First-principles data

We ran DFT-LDA on the (11-20) face of NbTiC2 (R-3m) (d_slab = 9.3 Å) and found that its density of states within about 0.2 eV of the Fermi level is 0.360 states/eV per atom.
We ran PBE+D3(BJ) on TiSiS4 (P-4m2) and found that its lattice constant a is 3.435 Å, its lattice constant c is 10.94 Å, its density is 2.627 g/cm³, its mean distance to the nearest neighbour is 2.216 Å and its mean distance from Ti to its 4 nearest neighbours is 2.259 Å.
We ran GGA-PBE on a (110) film of Mn2PdNi (about 8 Å thick (on the ordered crystal's own axes)) and found that its density of states within about 0.2 eV of the Fermi level is 0.555 states/eV per atom, its spin polarisation near the Fermi level is -23.98 % and its largest spin moment on one atom is 3.866 μB.
We ran revTPSS on the (11-20) face of AlYN2 (R-3m) (d_slab = 9.6 Å) and found that its electron affinity is 1.8 eV.
We ran PET-OMat-S (machine-learned potential) on the (10-10) surface of Ga3Al3As2PSb3 (P31m) (6.3 Å film) and found that its surface energy is 0.5 J/m2.
When MoTiGe2Si2 (C2) is calculated with r²SCAN, the density of states within about 0.4 eV of the Fermi level is 0.360 states/eV per atom.
We ran rev-vdW-DF2 on SnPb2O3 (P21/m) and found that its energy of formation is -1.3 eV/atom.
When Cu3Au-type Pt3Mn is calculated with LDA (VWN), the density of states within about 0.2 eV of the Fermi level is 0.871 states/eV per atom, the mean Fermi velocity is 3.854 10⁵ m/s, the spin polarisation near the Fermi level is 27.78 % and the largest spin moment on one atom is 3.714 μB. In the lab, Pt3Mn (Pm-3m) shows an ordered moment of 3.72 μB (for Mn, Mn site, incompletely ordered alloy, polarized neutron diffraction).
We ran GGA-PBE on Al2RhRu (P4/mmm) (remark: doubtful) and found that its density of states within about 0.4 eV of the Fermi level is 0.402 states/eV per atom.
We ran r²SCAN on Ga substituting for Sn (next to 3 Ge and 1 Si) in SnGeSi (P3m1) (25% Ga) and found that its lattice constant a is 4.099 Å, its lattice constant c is 10.22 Å, its mean distance from the doped site to its 4 nearest neighbours is 2.482 Å and its change in volume per atom is -3.723 %.
We ran GGA-PBEsol on a substitutional arsenic impurity at the germanium site (AsGe) (next to 3 Ge and 1 Si) in ordered Si0.5Ge0.5 (P21/m) (biaxially strained by +2% in the (001) plane ({110} in cubic notation), substituted fraction 1/16) and found that its substitution energy is 0.5 eV.
We ran GGA-PBE on the (11-20) face of WC-type tantalum monocarbide (d_slab = 7.6 Å) (remark: doubtful) and found that its density of states within about 0.2 eV of the Fermi level is 0.367 states/eV per atom.
We ran GGA-PBE on the (100) face of ordered Mg0.5Zn0.5F2 (P-421m) (d_slab = 7.1 Å) and found that its surface energy is 0.5 J/m2.
When the (0001) face of SnNi3 (P63/mmc) (d_slab = 4.2 Å) is calculated with GGA-PBEsol, the work function is 4.7 eV.
We ran PET-OMat-S+D3(BJ) (machine-learned potential) on a substitutional bismuth impurity at the sulfur site (BiS) in molybdenite (molybdenum(IV) sulfide) (P63/mmc) (+3.6% biaxial strain in the (0001) plane, 1/16 doping) and found that its substitution energy is 1.9 eV.
We ran GGA-PBEsol on a neutral native platinum interstitial (Pt_i) in Pt4MoZrSi6 (Pm) (24 atoms per supercell, pure elements as reference) and found that its defect formation energy is 1.6 eV.
When a neutral native platinum interstitial (Pt_i) in vacancy-ordered double perovskite cesium hexaiodoplatinate (cell size N_atoms = 36) is calculated with r2SCANh, the calculated widest gap near the Fermi level is 0.547 eV. In experiments on undoped Cs2PtI6 (Fm-3m), the band gap is 1.3 eV (powder, experimental gap).
When SnC2Si2 (Cm) is calculated with MS2 (remark: doubtful: it includes the strain energy of another functional's geometry), the energy of formation is 0.6 eV/atom.
We ran GGA-PBEsol on a neutral F interstitial in NiO (R-3m) (28-atom cell) and found that its net spin moment of the cell is 1.001 μB and its largest spin moment on one atom is 1.283 μB.
We ran PBE+rVV10L on the (101) face of Ru2LaP2 (I4/mmm) (d_slab = 7.5 Å) and found that its work function is 4.7 eV.
When a substitutional chromium impurity at the tungsten site (CrW) (site 1 of 2) in ReW2TaSe8 (Pmm2) (1 in every 4 substituted) is calculated with GGA-PBE (remark: doubtful: it includes the strain energy of another functional's geometry), the substitution energy is 0.1 eV.
When the (0001) face of D024 Pd3Hf (d_slab = 20.9 Å) is calculated with GGA-PBEsol (remark: doubtful: it includes the strain energy of another functional's geometry), the surface energy is 1.8 J/m2.
We ran WC on Hf3TiO8 (I-42m) and found that its calculated band gap is 3.3 eV.
We ran PET-OMat-S (machine-learned potential) on the (11-20) surface of SnSiC2 (P63mc) (8.4 Å film) and found that its surface energy is 1.7 J/m2.